Calculated properties

PBE0 run on KTA (potassium titanyl arsenate) finished: computed electronic band gap = 5.80 eV [experiment: optical gap 3.15 eV (along c, polarized transmission)]
DFT-HSE06 run on chalcopyrite magnesium silicon phosphide finished: computed electronic band gap = 2.00 eV [experiment: band gap 2.03 eV (chalcopyrite, 298 K, pseudodirect, E perpendicular to c, photoconductivity)]
HSE06, corrected for spin-orbit coupling run on Mg1 O5 Te2 [#60] finished: computed electronic band gap = 3.36 eV
r2SCAN with spin-orbit coupling run on geikielite (magnesium titanate) [#148], structure relaxed at the r²SCAN level finished: computed electronic band gap = 4.06 eV [experiment: band gap 3.7 eV (298 K)]
r2SCAN0 run on Fe2SiO4 [Pnma] finished: computed electronic band gap = 4.29 eV
G0W0 from HSE06 run on silver orthoperiodate [#167], structure relaxed at the r²SCAN level finished: computed electronic band gap = 1.61 eV [experiment: band gap 1.4 eV (optical)]
mTASK run on La10 O1 Se14 [#142], based on the r²SCAN-rVV10 crystal structure finished: computed electronic band gap = 2.72 eV
QSGW run on arsenic triiodide [#148], based on the r²SCAN-rVV10 crystal structure finished: computed electronic band gap = 3.45 eV [experiment: band gap 2.08 eV (293 K, indirect, optical absorption)]
rev-vdW-DF2 run on rock-salt barium telluride [#225] finished: computed electronic band gap = 1.54 eV
r2SCAN0 run on scandium chloride [#148] finished: computed electronic band gap = 6.43 eV
G0W0 from r2SCAN, plus r2SCAN's shift by spin-orbit coupling run on defect stannite HgIn2Te4, based on the r²SCAN-rVV10 crystal structure finished: computed electronic band gap = 1.09 eV [experiment: band gap 0.9 eV (defect stannite, single crystal, 300 K, direct, E perpendicular to c, electroreflectance)]
G0W0 from r2SCAN run on zinc-blende gallium arsenide, structure relaxed at the r²SCAN level finished: computed electronic band gap = 1.45 eV [experiment: band gap 1.4 eV (zincblende)]
PBE0 run on sillenite-type bismuth silicon oxide, structure relaxed at the r²SCAN level finished: computed electronic band gap = 4.31 eV [experiment: band gap 3.2 eV (single crystal)]
PBE0 run on Bi6 Cu3 I1 S10 [#62], structure relaxed at the r²SCAN level finished: computed electronic band gap = 2.01 eV
QSGW with the vertex run on Ba2InSbSe5 [Cmc21], on the r2SCAN+rVV10 structure finished: computed electronic band gap = 1.91 eV [experiment: band gap 1.92 eV (powder)]
revPBE+D3 run on rhombohedral cesium germanium iodide finished: computed electronic band gap = 0.75 eV [experiment: band gap 1.53 eV]
HSE06+D3 run on vacancy-ordered double perovskite rubidium hexabromostannate [#225] finished: computed electronic band gap = 2.29 eV
G0W0 from r2SCAN run on Cs1 La1 O12 P4 [#4], structure relaxed at the r²SCAN level finished: computed electronic band gap = 9.17 eV
G0W0 from r2SCAN+U with spin-orbit coupling run on pyrite-type manganese diselenide, structure relaxed at the r²SCAN level finished: computed electronic band gap = 1.89 eV
revPBE+D3 run on Cd1 Cu3 O12 Ti4 [#204] finished: computed electronic band gap = 0.53 eV
HSEsol run on perovskite YTiO3 [#62] finished: computed electronic band gap = 1.90 eV [experiment: band gap 1.0 eV (orthorhombic perovskite, Mott gap)]
DD-RSH-CAM with spin-orbit coupling run on B2 thallium bromide, based on the r²SCAN-rVV10 crystal structure finished: computed electronic band gap = 2.23 eV [experiment: band gap 2.68 eV (CsCl type, indirect)]
LC-ωPBE run on CdCl2-type cobalt chloride, cell and atomic positions from r²SCAN+U+rVV10 finished: computed electronic band gap = 9.53 eV [experiment: optical gap 3.35 eV (single crystal, charge-transfer absorption edge)]
r2SCAN+D3 run on Na1 O4 V2 [#15] finished: computed electronic band gap = 0.20 eV
G0W0 from r2SCAN, plus r2SCAN's shift by spin-orbit coupling run on chalcopyrite ZnGeAs2 [I-42d], on the r2SCAN structure finished: computed electronic band gap = 0.95 eV [experiment: band gap 1.15 eV]
PBE0 run on K3GdF6 [P21/c] finished: computed electronic band gap = 8.99 eV
HSE06+D3 run on cubic gadolinium oxide finished: computed electronic band gap = 5.23 eV [experiment: band gap 5.6 eV]
PBE0 run on O5 S2 Sm2 Ti2 [#139] (remark: 4f levels left out) finished: computed electronic band gap = 2.71 eV [experiment: band gap 2.1 eV]
HSEsol run on lanthanum oxybromide [#129] finished: computed electronic band gap = 5.08 eV [experiment: band gap 5.35 eV (powder, diffuse reflectance)]
DFT-PBE run on Cs2PdSe8 [I41/acd] finished: computed electronic band gap = 1.24 eV
r2SCAN, corrected for spin-orbit coupling run on antifluorite lithium telluride [#225] finished: computed electronic band gap = 2.68 eV
r2SCANh run on Tl-2212 (Tl-2212) finished: computed electronic band gap = 0.77 eV